First-principles data

According to DFT-r2SCAN, fluorite-type CrO2 in Fm-3m (remark: without LO-TO splitting) has an ω_max(Γ) of 630 cm⁻¹. Measurements on CrO2 (P42/mnm) find a highest zone-centre phonon of 682 cm⁻¹ (polarized Raman spectroscopy).
At the r2SCAN+D3(BJ) level, SnSTe in P63mc (under uniaxial strain of +2% in the [1-100] direction) (remark: without LO-TO splitting) shows an ω_max(Γ) of 285 cm⁻¹.
At the DFT-PBEsol level, Sn2Hg2ZnS5 in I-4m2 (remark: without LO-TO splitting) shows an ω_max(Γ) of 282 cm⁻¹.
At the DFT-PBEsol level, W4CuGa in I422 (remark: without LO-TO splitting) shows an ω_max(Γ) of 320 cm⁻¹.
At the DFT-r2SCAN level, Mg2Zn6S5Se3 in P3m1 (remark: without LO-TO splitting) shows an ω_max(Γ) of 375 cm⁻¹.
According to DFT (LDA), Li2Hg2PSb in R3m (remark: without LO-TO splitting) has an ω_max(Γ) of 327 cm⁻¹.
According to DFT-PBEsol, In3SiCN3 in Pm (remark: without LO-TO splitting) has an ω_max(Γ) of 754 cm⁻¹.
At the DFT-PBEsol level, Hf5Cd in P4/mmm (under uniaxial strain of +1% in the [100] direction) (remark: without LO-TO splitting) shows an ω_max(Γ) of 144 cm⁻¹.
At the DFT-HSE06 level, LiSr2CuO4 in P4/mmm (remark: without LO-TO splitting) shows an ω_max(Γ) of 612 cm⁻¹.
According to DFT-PBEsol, La2O2Se in P-3m1 (at a pressure of 2 GPa) (remark: without LO-TO splitting) has an ω_max(Γ) of 391 cm⁻¹.
According to DFT-r2SCAN, LuPdCuSn in F-43m (on the lattice of ScPdCuSn) (remark: without LO-TO splitting) has an ω_max(Γ) of 158 cm⁻¹.
At the DFT-HSE06 level, Sc6O in P-31m (at a pressure of 1.5 GPa) (remark: without LO-TO splitting) shows an ω_max(Γ) of 354 cm⁻¹.
According to PET-OMat-S (machine-learned potential), NiCu2In in P4/mmm (remark: without LO-TO splitting) has an ω_max(Γ) of 222 cm⁻¹.
According to DFT-r2SCAN, LaAuPb in P63mc (remark: without LO-TO splitting) has an ω_max(Γ) of 137 cm⁻¹.
At the PBEsol+D3(BJ)-ATM level, BeCdO2 in I-42d (remark: without LO-TO splitting) shows an ω_max(Γ) of 714 cm⁻¹.
At the DFT-r2SCAN level, InGa2P2Sb in Cm (remark: without LO-TO splitting) shows an ω_max(Γ) of 359 cm⁻¹.